B4Cr3 (space group Immm) | r2SCAN meta-GGA | DOS near EF (about ±0.2 eV): 0.589 states/eV per atom
quartz (O2Si) (space group P3221), (0001) face, 9.1 Å film | DFT-LDA (remark: doubtful: it includes the strain energy of another functional's geometry) | surface energy per unit area: 2.5 J/m2; vs measured: O2Si (quartz, P3121): mean surface energy = 0.78 J/m² (powder)
rutile VO2 (space group P42/mnm), (001) surface, 4.3 Å film | r2SCAN meta-GGA | total magnetic moment per atom: 0.1 μB per atom
(110)-oriented cubic HgTe surface (space group F-43m), 6.9 Å film | DFT (PBE) | calculated direct band gap: 0.807 eV; vs measured: bulk HgTe (F-43m): band gap = 0 eV (a semimetal, at an unstated temperature)